Compound	Symmetry	expt.	Method	Result
B1 RbCl	-	volume 35.60 Å³/atom (diffraction)	revTPSS	average volume per atom 37 A^3/atom
tetragonal Na3PS4	P-421c	band gap 4.05 eV (powder, UV-vis diffuse reflectance)	PBEsol	calculated smallest valence-to-conduction band separation at the same k-point 2.11 eV
CsLaP$_{4}$O$_{12}$	No. 4	-	r2SCAN	calculated smallest valence-to-conduction band separation at the same k-point 6.08 eV
KOH	No. 14	-	HSEsol	calculated band-gap energy 5.6 eV
wulfenite (PbMoO4)	I41/a	a = 5.435, c = 12.11 Å (wulfenite)	PBE	a 5.511 Å; length of lattice vector c 12.315 Å
zinc-blende GaP	F-43m	formation enthalpy -101 kJ/mol	HSE06	formation energy -0.5 eV/atom
CeSi	Pnma	volume 24.42 Å³/atom (diffraction)	r2SCAN0	average volume per atom 25 A^3/atom
Ca$_{4}$GdO(BO$_{3}$)$_{3}$	No. 8	-	AM05	rigidity modulus μ of the isotropic aggregate 42.0 GPa; aggregate Young's modulus 110 GPa; effective isotropic Poisson ratio 0.315; elastic tensor component C$_{11}$ 162 GPa; elastic tensor component C$_{12}$ 62.8 GPa; elastic tensor component C$_{13}$ 76.7 GPa
fluorite CdF$_{2}$	No. 225	longitudinal speed of sound 4.838 km/s (fluorite, 295 K, Hill average of single-crystal constants, ultrasonic pulse), transverse speed of sound 2.26 km/s (fluorite, 295 K, Hill average of single-crystal constants, ultrasonic pulse), Debye temperature 328 K	MS2	compressional wave velocity v$_{p}$ 4.89 km/s; shear sound velocity 2.26 km/s; Debye temperature (Θ$_{D}$) 316 K
fluorite CeO$_{2}$	-	a = 5.4 Å (powder X-ray diffraction)	rVV10	a 5.504 Å
bcc Fe	No. 229	saturation moment per atom 2.22 μB (from saturation magnetisation)	revTPSS	magnetic moment per atom 2.1 μB/atom
filled skutterudite CeFe4P12	Im-3	-	PBE0	magnetic moment per atom 0.0 μB/atom